{"formula": "KLaZr₂O₆", "sg": "I-42m", "case": "at 4.5 GPa", "xc": "DFT-r2SCAN", "theoretical smallest valence-to-conduction band gap at the same k-point [eV]": 4.539}
{"formula": "C54 TiSi2", "sg": "Fddd", "expt.": "volume = 14.14 Å³/atom (diffraction)", "xc": "DFT-PBEsol", "V/N [Å³ per atom]": 13.8}
{"formula": "BaTe₃", "sg": "P-42₁m", "case": "-1.2% uniaxial strain along [100]", "xc": "DFT-PBEsol", "strain energy [meV per atom]": 0.454, "uniaxial normal stress (compression negative) [GPa]": -0.367}
{"formula": "Sn₂SiGe₃", "sg": "P3m1", "case": "-0.75% biaxial strain in the (0001) plane", "xc": "DFT-PBEsol", "strain energy [meV per atom]": 1.619, "half-trace of the in-plane stress tensor (compression negative) [GPa]": -1.169}
{"formula": "MoReSe₄", "sg": "P-6m2", "xc": "DFT (LDA)", "magnetization M [Bohr magnetons per atom]": 0.00}
{"formula": "Ba₂PbSnO₆", "sg": "P4/mmm", "xc": "PET-OMAD-S (machine-learned potential)", "V/N [Å³ per atom]": 14.9}
{"formula": "NbMoS₂Se₂", "sg": "P3m1", "xc": "PBE+D3(BJ)", "ρ_calc [g cm⁻³]": 5.958, "average nearest-neighbor distance [angstrom]": 2.474, "a [angstrom]": 3.286, "unit cell dimension c [angstrom]": 12.25, "mean distance between the niobium site and the 6 closest atoms [angstrom]": 2.513}
{"formula": "K₂ScCuI₆", "sg": "Fm-3m", "xc": "DFT-PBEsol", "hole effective mass m_h* harmonically averaged over directions [m₀]": 0.552}
{"formula": "InGe2SbTe5", "sg": "P3m1", "xc": "SCAN", "remark": "doubtful: it includes the strain energy of another functional's geometry", "formation energy per atom [eV atom⁻¹]": -0.13}
{"formula": "NiFe", "sg": "Pm-3m", "case": "on the lattice of NiZn", "expt.": "unstrained NiFe (alloy, Fm-3m): saturation moment per atom = 1.64 μB (magnetic induction)", "xc": "DFT (LDA)", "magnetization M [Bohr magnetons per atom]": 1.73}
{"formula": "Ca₃RhFeO₆", "sg": "R-3c", "expt.": "a = 9.196, c = 10.786 Å (powder X-ray diffraction)", "xc": "PBE+U", "a [angstrom]": 9.222, "unit cell dimension c [angstrom]": 10.89}
{"formula": "Li3Fe3PdO8", "sg": "R-3m", "xc": "DFT-HSE06", "theoretical bandgap energy [eV]": 2.61}
{"formula": "NiTi₂O₅", "sg": "Cmcm", "xc": "PBE+U", "maximum spin magnetic moment on a single atom [Bohr magnetons]": 1.790}
{"formula": "Mg₂CdZnO₄", "sg": "P3m1", "case": "P3m1 order with 40% unlike pairs", "xc": "DFT-PBE", "V/N [Å³ per atom]": 13.4}
{"formula": "Cd₂Hg₂STe₃", "sg": "Pm", "case": "+1.2% biaxial strain in the (100) plane", "xc": "PET-OMAD-S+D3(BJ) (machine-learned potential)", "V/N [Å³ per atom]": 30.9}
{"formula": "K₄CdP₂", "sg": "R-3m", "case": "+2% uniaxial strain along [0001]", "xc": "DFT (LDA)", "remark": "doubtful", "total (electronic + ionic) dielectric constant": 8.3}
{"formula": "LuF₃", "sg": "P-3m1", "expt.": "LuF3 (Pnma): highest zone-centre phonon = 528 cm⁻¹ (295 K, polarized Raman)", "xc": "DFT-PBE", "remark": "without LO-TO splitting", "ω_max(Γ) [1/cm]": 440}
{"formula": "ZrSnS₄", "sg": "P2/m", "case": "-2% uniaxial strain along [001]", "xc": "PBE+D3(BJ)", "V/N [Å³ per atom]": 22.1}
{"formula": "CsRbFe₄As₄", "sg": "Cmmm", "xc": "PET-OMat-S (machine-learned potential)", "formation energy per atom [eV atom⁻¹]": -0.27}
{"formula": "InN", "expt.": "band gap = 0.7 eV (300 K, direct)", "xc": "PBE0", "theoretical bandgap energy [eV]": 1.27}
{"formula": "simple cubic Sn", "xc": "WC", "remark": "doubtful", "average DOS within approximately ±0.2 eV of the Fermi level [states/eV per atom]": 0.570}
{"formula": "InSb", "sg": "F-43m", "case": "on the lattice of GaSb", "expt.": "unstrained InSb (sphalerite, F-43m): Poisson's ratio = 0.27; unstrained InSb (zincblende, F-43m): shear modulus = 24.2 GPa (isotropic polycrystal average), Young's modulus = 61.9 GPa (isotropic polycrystal average)", "xc": "PET-OMat-S (machine-learned potential)", "isotropic shear modulus μ (Hill approximation) [GPa]": 7.21, "Young's modulus E in the Hill approximation [GPa]": 21.04, "elastic modulus C11 [GPa]": 87.04, "elastic modulus C12 [GPa]": 81.98, "elastic modulus C44 [GPa]": 14.07, "ν (Hill average)": 0.458}
{"formula": "TlO₄Cl", "sg": "F-43m", "case": "+0.75% biaxial strain in the (110) plane", "xc": "revPBE", "remark": "doubtful", "effective mass of electrons [m₀]": 0.83}
{"formula": "Sn2GeSiO8", "sg": "C2", "case": "+1.5% uniaxial strain along [100]", "xc": "RPBE", "strain energy [meV per atom]": 0.208, "uniaxial normal stress (compression negative) [GPa]": 0.263}
{"formula": "RbFeF₄", "sg": "P4/mmm", "case": "+3% biaxial strain in the (001) plane", "xc": "DFT-HSE06", "maximum spin magnetic moment on a single atom [Bohr magnetons]": 4.324}
{"formula": "kesterite Cu₂ZnSnS₄", "case": "-0.8% uniaxial strain along [001]", "xc": "DFT-PBE", "remark": "doubtful: the gap is so narrow that the bands may be crossed or inverted", "theoretical bandgap energy [eV]": 0.07}
{"formula": "Nb₆CN₂", "sg": "P312", "xc": "MACE-MPA-0 (machine-learned potential)", "V/N [Å³ per atom]": 13.9}
{"formula": "AlNbO₄", "sg": "P-4m2", "xc": "DFT-r2SCAN", "formation energy per atom [eV atom⁻¹]": -2.88}
{"formula": "MgO2", "sg": "Pa-3", "case": "+0.5% biaxial strain in the (110) plane", "xc": "DFT-PBE", "strain energy [meV per atom]": 0.395, "half-trace of the in-plane stress tensor (compression negative) [GPa]": 1.276}
{"formula": "CoNiSi₄", "sg": "R-3m", "case": "-1.5% uniaxial strain along [0001]", "xc": "DFT-r2SCAN", "average DOS within approximately ±0.2 eV of the Fermi level [states/eV per atom]": 0.166}
{"formula": "Sc₂InAlO₆", "sg": "R3", "case": "-1% biaxial strain in the (0001) plane", "xc": "DFT-PBE", "perpendicular strain ε_⊥ along the (0001) normal [%]": 0.828}
{"formula": "Pt₅SSe₅Te₄", "sg": "P3m1", "xc": "PBE+D3(BJ)", "a [angstrom]": 3.876, "unit cell dimension c [angstrom]": 24.27, "ρ_calc [g cm⁻³]": 10.06, "average nearest-neighbor distance [angstrom]": 2.579}